First-principles data

- ZrTiSe2H2Br2 (space group R3m), ε_biax = -2.25% in the (0001) plane: HSE06+D3 calculated min. direct gap 2.236 eV, energy relative to the unstrained structure 12.38 meV/atom, average of the two in-plane principal stresses (tension taken as positive) -4.963 GPa
- C4H8I4Sn (space group P-421c): DD-r2SCANH calculated min. direct gap 5.594 eV
- Sc2Ti2O7 (space group Fd-3m), at 4 GPa: hybrid DFT (HSE06) calculated min. direct gap 4.053 eV
- cubic K2SiF6 (space group Fm-3m): GW (G₀W₀@PBE) calculated min. direct gap 11.86 eV [lab value: optical gap = 9.6 eV (powder, 7.3 K, exciton peak in synchrotron VUV luminescence excitation spectrum)]